First-principles data

We ran rev-vdW-DF2 on trigonal NbSn2S6 (space group P-31m) and found that its E_form is -0.67 eV/atom.
We ran HSE06 on monoclinic HgZn2Te3 (space group Cm) (Cm site ordering) and found that its E_form is -0.49 eV/atom.
We ran r²SCAN on TaN (space group P-62m) and found that its mass per unit volume is 14.18 g/cc, its mean nearest-neighbour (NN) spacing is 2.085 Å, its a-axis length is 5.210 Å, its unit-cell parameter c is 2.913 Å and its shortest interatomic distance involving Ta is 2.043 Å. Measurements on TaN (P-62m) find a density of 14.1 g/cm³ (hexagonal, directly measured, not X-ray density) and a = 5.196, c = 2.911 Å (powder, diffraction).
When rhombohedral CuInSn2O6 (space group R3) is calculated with WC (remark: doubtful: the average over energy may be far from the value at the Fermi level itself, and can even change the other way), the density of electronic states g(E) within roughly 0.2 eV on either side of the Fermi level is 0.735 states/eV per atom.
We ran PBEsol on LaNiAl (space group C2/m) and found that its lowest optical phonon frequency at Γ (imaginary shown as negative) is 79.99 cm⁻¹.
We ran TASK on Ga2B2P3Sb (space group R3m) (+3% biaxial strain in the (0001) plane) and found that its computed band-gap energy is 0.57 eV.
We ran PBEsol on Sr2FeNbO6 (space group Fm-3m) and found that its magnetic moment per atom is 0.42 μB/atom.
We ran rev-vdW-DF2 on trigonal Sn2ZrSeTe5 (space group P3m1) and found that its E_form is -0.39 eV/atom.
We ran HSE06 on trigonal Cd3Mg3S2Se4 (space group P3m1) (-2% uniaxial strain parallel to [11-20]) and found that its effective mass of electrons is 0.19 m0.
When tetragonal TaCoNi2Al4 (space group P4/mmm) is calculated with MACE-MPA-0 (machine-learned potential), the atomic volume is 13.2 Å3/atom.
When cubic NbOs3 (space group Pm-3m) is calculated with PET-OMat-S (machine-learned potential), the B_0 is 298 GPa.
When trigonal SrFeCr2O8 (space group P-3m1) (-1% uniaxial strain parallel to [11-20]) is calculated with PBEsol, the atomic volume is 14.0 Å3/atom.
We ran SCAN+rVV10 on γ-TiAl (space group P4/mmm) (-0.5% uniaxial strain along [001]) and found that its atomic volume is 15.9 Å3/atom.
When tetragonal Al2RuCu2 (space group I4/mmm) is calculated with r²SCAN, the E_form is -0.49 eV/atom.
We ran SevenNet-0 (machine-learned potential) on monoclinic CuAgSi4Sb6 (space group Cm) and found that its lowest optical phonon frequency at Γ (imaginary shown as negative) is 39.41 cm⁻¹.
When hexagonal NbCo2 (space group P63/mmc) (ε_biax = -1.5% in the (10-10) plane) is calculated with HSE06, the density of electronic states g(E) within roughly 0.4 eV on either side of the Fermi level is 0.481 states/eV per atom, the spin polarization near the Fermi level is 1.93 % and the largest single-site spin moment (m_max) is 2.188 μ_B.
When hexagonal BBr3 (space group P63/m) (at p = 8 GPa) is calculated with r²SCAN+D3(BJ), the B_0 is 50 GPa.
When cubic Ag3TlZrS4 (space group P-43m) is calculated with PBEsol, the hole effective mass (harmonic mean over directions) is 0.747 m0, the Hill-averaged shear modulus G_H is 6.06 GPa, the modulus of elasticity (Hill average) is 17.34 GPa, the elastic constant C11 is 68.33 GPa and the elastic constant C12 is 28.60 GPa.
We ran HSE06 on orthorhombic Y4SiPTeSe (space group Imma) (ordered C2/m structure with 50% unlike-atom pairs) and found that its computed band-gap energy is 0.00 eV.
When tetragonal CH4N2Se (space group P4/nmm) (at p = 2 GPa) is calculated with SOGGA11, the hole effective mass (harmonic mean over directions) is 2.177 m0.
We ran r²SCAN+D3(BJ) on triclinic C8H12P4 (space group P-1) (at p = 1.5 GPa) (remark: doubtful) and found that its effective mass of electrons is 1.53 m0.
When trigonal HfTaSnTe6 (space group P3m1) (+1% uniaxial strain parallel to [11-20]) is calculated with rev-vdW-DF2, the density of electronic states g(E) within roughly 0.2 eV on either side of the Fermi level is 0.593 states/eV per atom, the elastic strain energy is 0.493 meV per atom and the uniaxial normal stress (compression negative) is 0.575 GPa.
We ran PBEsol on hexagonal VCrPt6 (space group P-6m2) and found that its atomic volume is 14.4 Å3/atom.
When orthorhombic Ti2Mo5Co (space group Pmmm) (+2% uniaxial strain parallel to [100]) is calculated with r²SCAN, the density of electronic states g(E) within roughly 0.2 eV on either side of the Fermi level is 0.704 states/eV per atom, the spin polarization near the Fermi level is 16.44 %, the largest single-site spin moment (m_max) is 1.542 μ_B, the elastic strain energy is 4.884 meV per atom and the uniaxial normal stress (compression negative) is 5.226 GPa.